First-principles data

## MgCd₄ZnTe₆ [No. 156]
r²SCAN results
a: 4.564 angstrom
cell parameter along the c axis: 22.55 angstrom

## cubic perovskite cesium manganese trichloride, Bi_Mn, site fraction 1/8
r²SCAN results
a: 5.170 angstrom
average nearest-neighbor distance at the 6-coordinate dopant site: 2.770 angstrom
ΔV/V (per-atom volumes): 4.384 %

## ScMnGe [No. 189]
GGA-PBEsol results
a: 6.516 angstrom
cell parameter along the c axis: 3.857 angstrom
theoretical density: 6.060 g cm⁻³
mean NN distance: 2.561 angstrom
shortest interatomic distance: 2.439 angstrom
experiment: a = 6.677 Å

## YNiZn₄ [No. 187]
r²SCAN results
a: 5.127 angstrom
cell parameter along the c axis: 4.150 angstrom